Simulation summary

Task: estimate the PBEsol result for HfRu2In [Fm-3m].
Answer: E_form -0.39 eV atom⁻¹

Q: What does LDA give for Ca2AsP3N8 [P1] (remark: doubtful: it includes the strain energy of another functional's geometry)?
A: The E_form is -0.88 eV atom⁻¹.

Task: estimate the PBEsol result for K4Se3S [P3m1].
Answer: E_form -0.92 eV atom⁻¹

Q: What does SG4 give for Cd5SSe3Te [Imm2]?
A: The E_form is -0.48 eV atom⁻¹.

Task: estimate the SCAN result for Pb2Zn2S3Se [P3m1].
Answer: E_form -0.60 eV atom⁻¹

Task: estimate the r2SCAN result for ZnTl2SnAs4 [I-42m].
Answer: E_form -0.09 eV atom⁻¹

Q: What does HSE06 give for CaRu2BGe2 [P4/mmm] (remark: doubtful: it includes the strain energy of another functional's geometry)?
A: The E_form is -0.55 eV atom⁻¹.

Q: What does MACE-MPA-0 (machine-learned potential) give for β-Nb2N [P-31m]?
A: The E_form is -0.87 eV atom⁻¹.
As measured, it has a formation enthalpy of -255.6 kJ/mol (298.15 K, combustion bomb calorimetry).

Q: What does r²SCAN+rVV10 give for Cd3Hg2STe4 [R3m]?
A: The E_form is -0.39 eV atom⁻¹.

Q: What does r2SCAN give for Cd7S5SeTe [R3m] (remark: doubtful: it includes the strain energy of another functional's geometry)?
A: The E_form is -0.63 eV atom⁻¹.

Task: estimate the LDA result for W2SnS5Te [Cm] (remark: doubtful: it includes the strain energy of another functional's geometry).
Answer: E_form -0.52 eV atom⁻¹

Task: estimate the SevenNet-0 (machine-learned potential) result for Bi2InO4F [C2/m].
Answer: E_form -1.55 eV atom⁻¹